formula; symmetry; system; measured; method; remark; result
La-Rh-Zn-In compound La2Rh4ZnIn5; Cmmm; -; -; PET-OMat-S (machine-learned potential); -; volume 21.4 Å³/atom
wurtzite CdS; -; uniaxial [0001] strain of -1%; -; PBEsol; -; "energy relative to the unstrained cell 0.499 meV/atom; uniaxial stress, positive in tension -0.641 GPa"
Ti-Ta-Ni compound Ti3TaNi2; Fmm2; -; -; r2SCAN+rVV10; -; volume 14.7 Å³/atom
Ca-Rh-Zn compound CaRhZn2; R3m; -; -; PET-MAD-S 1.6 (machine-learned potential); without LO-TO splitting; top optical phonon 236 cm-1
Sn4TiS4Se6; P3m1; under biaxial strain of +2.25% in the (0001) plane; -; r2SCAN+D3(BJ); -; lowest optical phonon at the zone centre (negative if imaginary) 13.25 cm⁻¹
CrSiTe3; R-3; -; ordered moment = 2.86 μB (layered rhombohedral, single crystal, for Cr, 2 K, dc magnetization); HSE06+D3(BJ); -; largest spin moment on one atom 3.382 μB
Y2AsTe; R3m; in the unit cell of Sc2AsTe; -; PBEsol; -; phonon-limited resistivity at 300 K 26.7 μΩ cm
RbNaZnF6; P312; -; -; r2SCAN; doubtful: a missing or small moment may come from starting with too little spin, or none; energy of formation -2.11 eV/atom